First-principles data

## ScAl6GaN8 (P3m1), +3.6% [0001] uniaxial strain
DD-RSH-CAM results
calculated band gap: 4.40 eV

## Al2V3Mo2 (C2/m), on the lattice of Hf2V3Mo2
DFT (PBEsol) results
density of states within about 0.2 eV of the Fermi level: 0.793 states/eV per atom

## ZnHfO3 (R3c)
TASK results
electron effective mass: 0.46 electron masses

## HfSn2PtSe8 (P2/m)
DFT-LDA results
remark: doubtful: the gap is so narrow that the bands may be inverted
hole mass (harmonic mean over directions): 0.431 m_e

## SnPtSSe3 (Pm)
rVV10 results
remark: without LO-TO splitting
highest zone-center phonon: 280 cm⁻¹

## K3CeAs2S8 (P21/c)
MVS results
magnetic moment: 0.07 μB per atom

## SrPbSn2O6 (I-42m)
DFT (PBEsol) results
volume: 13.4 Å³ per atom

## Y2WMoSi2C (Cm), -2% [001] uniaxial strain
DFT-LDA results
density of states within about 0.2 eV of the Fermi level: 0.282 states/eV per atom

## MgCu2SiS2Se2 (C2)
DFT (PBEsol) results
remark: doubtful
mean electronic relative permittivity: 7.654
long-wavelength refractive index (mean over directions): 2.767

## Li3LaAs2 (P-3m1)
M06-SX results
onset of strong absorption (10 per μm): 1.732 eV
reflectance at 589 nm: 35.05 %
refractive index at 589 nm: 3.676
extinction coefficient at 589 nm: 0.881
refractive index at 193 nm: 1.753
extinction coefficient at 193 nm: 2.339

## Co5Ni3Pt2 (Amm2), +2.25% shear strain between [010] and [001]
DFT (PBEsol) results
density of states within about 0.2 eV of the Fermi level: 1.025 states/eV per atom
spin polarisation near the Fermi level: -67.78 %
largest spin moment on one atom: 1.812 μB
energy relative to the unstrained cell: 2.011 meV/atom
shear stress: 2.480 GPa

## CrPd4Au3 (I4/mmm)
TM results
magnetic moment: 0.43 μB per atom

## CdHg4SeTe4 (Imm2), under biaxial strain of -1% in the (001) plane
MACE-MPA-0 (machine-learned potential) results
energy relative to the unstrained cell: 0.829 meV/atom
mean in-plane stress, positive in tension: -0.373 GPa

## WHf4C5 (R3m)
DFT (r2SCAN) results
formation energy: -0.38 eV per atom

## Fr3CuAg2Bi2 (P-1), P-1 order with 33% unlike pairs
DFT (r2SCAN) results
remark: doubtful: it includes the strain energy of another functional's geometry
energy relative to the C2/m order with 67% unlike pairs: -0.096 meV/atom

## DyIrAl2 (Cmcm)
hybrid DFT (HSE06) results
remark: not the ground state
calculated band gap: 0.00 eV

## hexagonal tantalum diboride, -1.5% [0001] uniaxial strain
WC results
density of states within about 0.2 eV of the Fermi level: 0.323 states/eV per atom
mean Fermi velocity: 8.885 10⁵ m/s

## Pb2Hg3S4Se (R3m)
PET-MAD-S 1.6 (machine-learned potential) results
formation energy: -0.33 eV per atom

## UReB3 (P6_3/mmc), uniaxial ε_[11-20] = +2.4%, ε_⊥ = 0
MACE-MPA-0 (machine-learned potential) results
energy relative to the unstrained cell: 10.83 meV/atom
uniaxial stress, positive in tension: 12.39 GPa

## C49 zirconium disilicide, under biaxial strain of -1% in the (010) plane
PET-MAD-S 1.6 (machine-learned potential) results
volume: 16.5 Å³ per atom
experimental value: unstrained ZrSi2 (Cmcm): volume = 16.79 Å³/atom (diffraction)

## Li3In2 (R-3m), under biaxial strain of -0.5% in the (0001) plane
DFT (r2SCAN) results
calculated band gap: 0.00 eV

## ZnTiGeO5 (C2/c)
rigid-ion Morse (force field) results
volume: 11.9 Å³ per atom

## MoPtCo6 (P4/mmm)
OFR2 results
volume: 11.4 Å³ per atom

## Ru2NiCu5 (P3m1)
DFT (PBEsol) results
density of states within about 0.2 eV of the Fermi level: 0.832 states/eV per atom